First-principles data

Within rev-vdW-DF2, a 2D sheet of BiSb3SeTe5 (Cm, No. 8) (2-layer) is found to have a calculated band gap of 0.36 eV.

Y2La2Ba3O9 (R3, No. 146) was studied in r2SCAN, where its calculated band gap equals 3.61 eV.

The (10-10) surface of AlCu2Ba (P6_3/mmc, No. 194) (t_film = 7.4 Å) was studied in r²SCAN+SOC, where its calculated band gap equals 0.00 eV.

Within HSE06+D3, a 2D sheet of PtHf3Se8 (C2/m, No. 12) (2-layer) is found to have a calculated band gap of 1.12 eV.

Within r²SCAN+D4, the (100) surface of AlInTe3 (P2_1/c, No. 14) (t_film = 12.4 Å) is found to have a calculated band gap of 1.25 eV.

The (101) surface of Sn2Ta (I4/mcm, No. 140) (t_film = 8.6 Å) was studied in HSE06, where its calculated band gap equals 0.00 eV.

ZnAgPS4 (I-4, No. 82) was studied in HSE06, where its calculated band gap equals 3.59 eV. As measured, ZnAgPS4 (Pna21) has a band gap of 2.76 eV (powder, optical gap).

Ga2Te5 (Cmc21) was studied in evGW0@r²SCAN, where its calculated band gap equals 1.40 eV. As measured, Ga2Te5 (I4/m) has a smallest direct gap of 1.36 eV (film, optical absorption corrected for scattering).

The (110) surface of TiZr4N5 (I4/m, No. 87) (t_film = 20.1 Å) was studied in r2SCAN, where its calculated band gap equals 0.00 eV.

A 2D sheet of MoWS4 (Cm, No. 8) (1-layer slab) was studied in HSE06+D3, where its calculated band gap equals 2.32 eV. When MoWS4 (alloy, P63/mmc) is measured, the optical gap is 1.87 eV (1 layer, reflectance contrast at room temperature).

Within PBEsol+U, TaMoO4 (I41md) is found to have a calculated band gap of 0.00 eV.

Hf6CN2 (P-31m, No. 162) was studied in r2SCAN, where its calculated band gap equals 0.00 eV.

Within rMS-RPBEl, the (11-20) surface of barium tin oxide (R-3, No. 148) (t_film = 11.4 Å) is found to have a calculated band gap of 3.02 eV. When bulk BaSnO3 (perovskite, Pm-3m) is measured, the band gap is 3.1 eV.

KCO2H (Cmcm, No. 63) was studied in HSE06, where its calculated band gap equals 6.22 eV.

Within PBEsol+DMFT, the (11-20) surface of NbCrCN (R3m, No. 160) (t_film = 9.2 Å) is found to have a calculated band gap of 0.00 eV.

Within HSE06, the (100) surface of HgGeSe (P2_1/m, No. 11) (t_film = 3.9 Å) is found to have a calculated band gap of 1.47 eV.